[DFT-HSE06] AgZnScSe₃ (Cm): volume = 26 Å³ per atom
[PET-OMAD-S (machine-learned potential)] SrCaAsI (R3m): volume = 32 Å³ per atom
[DFT (LDA)] Ir3Rh (P4/mmm): volume = 14 Å³ per atom
[PET-OMAD-S (machine-learned potential)] CdHg3SSeTe2 (Amm2): volume = 31 Å³ per atom
[TPSS] CsTlCaBrI₃ (Imm2): volume = 47 Å³ per atom
[PBEsol+SOC] TaMo3 (Fm-3m): volume = 16 Å³ per atom
[DFT-PBEsol] AgZrRuRh (F4̄3m): volume = 16 Å³ per atom
[MS-B86bl] HfNi₂Si₂ (I4/mmm): volume = 13 Å³ per atom
[PET-MAD-S 1.6 (machine-learned potential)] LuSc₂F₉ (R3̄): volume = 13 Å³ per atom
[HSE12] CaPd2AsP3 (Imm2), +2.4% biaxial strain in the (001) plane: volume = 20 Å³ per atom
[r2SCAN+D4] BI₃ (P6₃/m), 4 GPa: volume = 31 Å³ per atom [experimental value: BI3 (P63/m) at ambient pressure: volume 38.48 Å³/atom (diffraction)]
[DFT-HSE06] Ca3Sc2Os (P4/mmm): volume = 29 Å³ per atom